3R-tungsten disulphide (space group R3m, No. 160), freestanding sheet, 2 monolayers by HSE06@PBE -> computed direct band gap 2.358 eV; vs experimental value: bulk WS2 (3R, R3m): smallest direct gap = 2.06 eV (77 K, A exciton transition energy, exciton binding not added)
monoclinic Si3Ge3N8 (space group Pm, No. 6), neutral antisite Si on the Ge sublattice (SiGe) (site 2 of 3), relative to the pure elements, supercell of 28 atoms by PBEsol (remark: doubtful: it includes the strain energy of another functional's geometry) -> formation energy E_f -2.66 eV
TaNbCo4 (space group F-43m), neutral Ta vacancy, 24-atom cell by PBE (remark: doubtful) -> total spin magnetic moment of the cell 4.042 μB
orthorhombic CoNiB (space group Ima2, No. 46), (010) surface plane, film 9.9 angstroms in thickness by LDA -> D(E) averaged from about 0.2 eV below to about 0.2 eV above E_F 1.017 states/eV per atom, spin polarization around the Fermi energy -18.40 %, maximum atom-resolved spin moment 1.239 μB
fluorite-type Al2Cu, (110) surface plane, film 8.2 angstroms in thickness by PBEsol -> work function Φ 4.68 eV
MgZn3O4 (space group Amm2), Al substituting for Zn (site 1 of 2), 1 in 12 by PBE -> unit cell dimension a 3.289 angstrom, unit-cell parameter b 7.959 angstrom, cell length c 7.867 angstrom, ⟨d_NN⟩ (dopant site, 4-fold coordination) 1.813 angstrom, lattice volume change on a per-atom basis -0.207 %
cubic CaCl2 (calcium chloride) (space group Fm-3m, No. 225) by PBE -> computed direct band gap 4.847 eV; vs experimental value: CaCl2 (Pnnm): band gap = 10.5 eV (single crystal, XPS and quantum yield)
tetragonal SiGe5N8 (space group I-4, No. 82) by PET-OMAD-S+D3(BJ) (machine-learned potential) -> bulk modulus K 204 GPa
vacancy-ordered double perovskite cesium hexachlorostannate(IV) (space group Fm-3m, No. 225), (110) surface plane, film 3.7 angstroms in thickness by r2SCAN -> E_surf 0.14 J/m²
rock-salt lithium chloride (space group Fm-3m, No. 225), (110) surface plane, film 7.2 angstroms in thickness by r2SCAN -> computed direct band gap 5.971 eV; vs experimental value: bulk LiCl (NaCl structure, Fm-3m): band gap = 9.4 eV
galena (lead sulphide), neutral interstitial S (S_i), in the lead-rich limit, using a cell of 32 atoms by MACE-MPA-0 (machine-learned potential) -> formation energy E_f 2.62 eV
MnSe (space group Fm-3m), (001) surface, 12.8 Å film by LDA -> E_surf 0.47 J/m²
trigonal Cd3SSeTe (space group P3m1, No. 156), Zn atom occupying a Cd lattice site (ZnCd) (site 6 of 6), 1 out of 18 by PET-OMat-S (machine-learned potential) -> substitution energy 0.12 eV
ZrN (zirconium mononitride), slab cut parallel to the (10-10) plane, thickness ≈ 8 Å, Nb substituted for the outermost Zr by PBE -> D(E) averaged from about 0.2 eV below to about 0.2 eV above E_F 0.385 states/eV per atom
HfTiGa2As2 (space group C2), (100) surface, 8.9 Å film by PBEsol -> D(E) averaged from about 0.2 eV below to about 0.2 eV above E_F 0.616 states/eV per atom
orthorhombic NiBiP (space group Pca21, No. 29), (100) surface plane, film 12.0 angstroms in thickness by PBEsol -> computed energy gap 0.00 eV
monoclinic CdAlGaS4 (space group P2, No. 3), Hg atom occupying a Cd lattice site (HgCd) (site 2 of 2), 1 out of 4 by MACE-MPA-0 (machine-learned potential) -> substitution energy 1.10 eV
rhombohedral FeNiTi2O6 (space group R3, No. 146) by PBEsol -> E_form -2.22 eV atom⁻¹
Zr6FeTeS (space group P-6) by PBEsol -> computed energy gap 0.00 eV
hexagonal CsVF4 (space group P-62m, No. 189) by LDA -> D(E) averaged from about 0.4 eV below to about 0.4 eV above E_F 0.475 states/eV per atom, spin polarization around the Fermi energy 99.92 %, maximum atom-resolved spin moment 1.444 μB
monoclinic InGaN2 (space group Cm, No. 8), (010) surface plane, film 8.4 angstroms in thickness by PBE0@PBE -> computed energy gap 2.41 eV; vs experimental value: In0.5Ga0.5N (alloy, wurtzite, P63mc): band gap = 1.75 eV (film, 295 K, optical absorption)
Ru2GaAl (space group P4/mmm) by PET-OMAD-S (machine-learned potential) (remark: without LO-TO splitting) -> maximum zone-center phonon frequency (no LO-TO splitting) 326 cm^-1
WV3O8 (space group Pmm2), N substituting for O (site 5 of 6), 6.25% N by r2SCAN -> unit cell dimension a 3.896 angstrom, unit-cell parameter b 6.083 angstrom, cell length c 8.433 angstrom, ⟨d_NN⟩ (dopant site, 3-fold coordination) 1.882 angstrom, lattice volume change on a per-atom basis -0.511 %
In4Te3 (space group R-3m), neutral In vacancy (next to 6 Te), 28-atom cell by PBEsol -> D(E) averaged from about 0.4 eV below to about 0.4 eV above E_F 0.407 states/eV per atom
monoclinic MgPb3I8 (space group P2/m, No. 10), neutral H in an interstitial position (H_i), relative to the pure elements, supercell of 24 atoms by SevenNet-l3i5 (machine-learned potential) (remark: doubtful: it includes the strain energy of another functional's geometry) -> formation energy E_f 1.59 eV
beta-InSe (space group P63/mmc), sheet, 2 layers by r2SCAN -> ionisation energy 5.95 eV
trigonal InScO3 (space group P3m1, No. 156), (11-20) surface plane, film 6.7 angstroms in thickness by HSE06 -> electron affinity 2.83 eV
NiIrGe (space group P4/nmm), (001) surface, 12.2 Å film by PBEsol -> E_surf 1.83 J/m²
monoclinic BiSbN2F2 (space group C2/c, No. 15) by PBE+D3(BJ) -> electron band mass 0.90 m_e
Ti (titanium), slab cut parallel to the (11-20) plane, thickness ≈ 9 Å, Ta substituted for the outermost Ti by PBE -> work function Φ 3.80 eV
tetragonal BaPt2S3 (space group P41212, No. 92) by PET-OMat-S (machine-learned potential) -> E_form -0.99 eV atom⁻¹
orthorhombic HfMoN2 (space group Pnnm, No. 58) by PET-OMAD-S (machine-learned potential) -> V/N 10.8 Å³/atom